DFT results

[DFT (PBE)] CV2 (P-3m1), +2.25% biaxial strain in the (0001) plane: volume per atom = 11.3 Å³/atom; vs expt.: unstrained CV2 (Pbcn): volume = 10.99 Å³/atom (diffraction)
[PBE+D3(BJ)] trigonal ordered ScTe0.5Se0.5 (P3m1, trigonal), ε_biax = +0.8% in the (0001) plane: lattice parameter along the a axis = 3.875 Å, unit-cell edge length c = 22.22 Å, mass density = 5.111 g cm⁻³, ⟨d_NN⟩ = 2.774 Å, shortest bond length from Se to its first coordination sphere = 2.613 Å, maximum first-shell Se–neighbour separation r_max = 2.823 Å
[DFT-LDA] orthorhombic W2MoSi6 (Fmmm, orthorhombic) (remark: doubtful): DOS near E_F (about ±0.2 eV) = 0.091 states/eV per atom
[r2SCAN+D3(BJ)-ATM] alpha-LiSiNO, uniaxial [010] strain of -3.6%, laterally clamped: computed bandgap energy = 6.53 eV
[HSEsol] rutile TiO2 (P4_2/mnm, tetragonal): computed lowest direct bandgap = 3.280 eV; vs expt.: smallest direct gap = 3.2 eV (rutile)
[DFT (PBEsol)] monoclinic BaAl2ZrO6 (P2_1/m, monoclinic), at the lattice parameters of BaAl2TiO6: computed lowest direct bandgap = 2.724 eV
[LAK] TiNbCN (R3m), +1.12% shear strain between [1-100] and [0001]: computed bandgap energy = 0.00 eV
[MACE-MPA-0 (machine-learned potential)] trigonal Cu5Zn (P-3m1, trigonal), (11-20) plane strained biaxially by +2.4%, remaining dimensions unchanged: strain energy = 11.72 meV atom⁻¹, mean in-plane stress (negative in compression) = 5.948 GPa
[PET-OMat-S (machine-learned potential)] δ-AuSn (P6_3/mmc, hexagonal), +3% shear deformation between [0001] and [11-20]: strain energy = 1.406 meV atom⁻¹, shear stress σ_s = 0.627 GPa
[PET-MAD-S 1.6 (machine-learned potential)] LaBi3 (Pm-3m): elastic tensor component C11 = 54.29 GPa, elastic tensor component C12 = 60.94 GPa, elastic tensor component C44 = 15.32 GPa
[r2SCAN meta-GGA] HfWSe4, atomically thin sheet: DOS near E_F (about ±0.2 eV) = 0.506 states/eV per atom
[r2SCAN meta-GGA] tetragonal LiFeP (P4/nmm, tetragonal), -3% [001] uniaxial strain: average transverse strain = 0.581 %
[PET-MAD-S 1.6 (machine-learned potential)] rhombohedral YSc2InN4 (R3m, rhombohedral), ε_biax = -0.75% in the (0001) plane: volume per atom = 12.3 Å³/atom
[r2SCAN meta-GGA] hexagonal Au2AgIn (P-6m2, hexagonal): computed bandgap energy = 0.00 eV
[DFT (PBE)] orthorhombic Cu3Ni3In2Sb2 (Pmm2, orthorhombic), at the lattice parameters of Pd3Ni3In2Sb2: DOS near E_F (about ±0.2 eV) = 0.389 states/eV per atom
[SevenNet-l3i5 (machine-learned potential)] AlInCu2 (P2/m) (remark: doubtful: it relaxed to a cell whose proportions differ from the given one's by over 8%): heat of formation = 0.04 eV per atom